* TcRh5 (P4/mmm): r2SCAN meta-GGA calculated energy gap 0.00 eV
* BiNbO₄ (C2/c, #15): HSE06 hybrid DFT calculated energy gap 3.71 eV; vs experimental value: BiNbO4 (phase not stated): band gap = 2.6 eV
* Zr₂N₂Se (P3̄m1, #164): HSE06+D3 calculated energy gap 1.13 eV
* Li₄Pb₂Si₃O₁₂ (R3̄c, #167): r2SCAN meta-GGA calculated energy gap 2.17 eV
* Rb₂(NO₂)Br (Cm, #8): DD-r²SCANH with spin-orbit coupling calculated energy gap 7.60 eV
* La₃Ga₅SiO₁₄ (P3, #143): r2SCAN meta-GGA calculated energy gap 4.48 eV
* ThIr₂Si₂ (P4/nmm, #129): r2SCAN meta-GGA calculated energy gap 0.00 eV; vs experimental value: band gap = 0 eV (a metal, no gap)
* HgZnSe2 (P-4m2): r²SCANh calculated energy gap 0.88 eV